1. Tl5BiO4 in P1, nonmagnetic calculation: r²SCAN volume 24.3 Å3/atom
2. ZrTi5Al3 in P-6m2: r²SCAN (remark: the magnetic order is undecided) net magnetic moment μ 0.00 μB/atom
3. KHS in R3m: GGA-PBE calculated energy gap 3.19 eV
4. LiMnSi2O6 in Cmc2_1: r2SCAN+U+rVV10 density ρ 3.28 g/cm^3, formation energy with respect to competing phases 48 meV per atom
5. BeP2O6 in P4_32_12: DD-r2SCANH calculated energy gap 10.62 eV
6. LiFe2NbO6 in Fdd2: r²SCAN maximum local magnetic moment 3.83 Bohr magnetons, saturation magnetisation μ_0M_s 0.00 T, ferromagnetic stabilization energy relative to the lowest competing magnetic order -30 meV per magnetic atom
7. CsNdMgTe3 in Cmcm: GGA-PBE (remark: 4f moments left out) net magnetic moment μ 0.00 μB/atom
8. LaPtGe in P6_3/mmc: r²SCAN density ρ 9.76 g/cm^3, formation energy with respect to competing phases 34 meV per atom, cohesive energy (E_coh) 5.67 eV atom⁻¹, DOS(E_F) 1.01 per eV per atom
9. VMn2Co3As3 in Pmmn: r²SCAN volume 13.6 Å3/atom
10. CsSi2O3N in I2_12_12_1: r2SCAN+rVV10 density ρ 3.85 g/cm^3, formation energy with respect to competing phases -20 meV per atom, cohesive energy (E_coh) 5.87 eV atom⁻¹
11. PtPb3Bi in P4_2/mnm: r2SCAN+rVV10 formation enthalpy -0.16 eV atom⁻¹
12. BaZn5 in Cmcm: r²SCAN density ρ 6.54 g/cm^3, cohesive energy (E_coh) 1.83 eV atom⁻¹, DOS(E_F) 0.37 per eV per atom
13. Lu2ZnHfO6 in Cmc2_1: r2SCANh calculated lowest direct bandgap 5.00 eV, calculated band gap including spin-orbit coupling 4.99 eV, density ρ 9.61 g/cm^3, formation energy with respect to competing phases 34 meV per atom
14. KAsSeS in Pm: rev-vdW-DF2 formation enthalpy -0.63 eV atom⁻¹
15. MnO2 in Pa-3: r2SCAN+U volume 10.8 Å3/atom; vs experiment: MnO2 (P42/mnm): volume = 9.26 Å³/atom (diffraction)
16. CsTaB2O6 in Amm2: r²SCAN net magnetic moment μ 0.00 μB/atom